chalcopyrite CdGeAs2 [I-42d] was studied in PET-MAD-S 1.6 (machine-learned potential), where its elastic modulus C44 equals 38.86 GPa, its Poisson's ratio (Voigt–Reuss–Hill average) equals 0.292, its longitudinal acoustic velocity (polycrystalline average) equals 4.286 km s⁻¹, its polycrystalline shear wave velocity equals 2.322 km s⁻¹ and its elastic Debye temperature θD equals 262.9 K. Experimentally, CdGeAs2 (I-42d) has a C44 of 43.2 GPa (single crystal), a Poisson's ratio of 0.315, a longitudinal speed of sound of 3.78 km/s and a Debye temperature of 240.9 K (chalcopyrite, calorimetric, extrapolated to 0 K).
Within r2SCAN+rVV10, the BCrO4(100) surface [I-4] (4.6 Å film) is found to have a highest spin moment of any atom of 1.057 μB.